DFT results

vacancy-ordered double perovskite Rb2SnCl6 (Fm-3m) was studied in DFT-LDA, where its energy of formation equals -1.83 eV per atom. In experiments on it, the formation enthalpy is -1529 kJ/mol (powder, 298 K, solution calorimetry).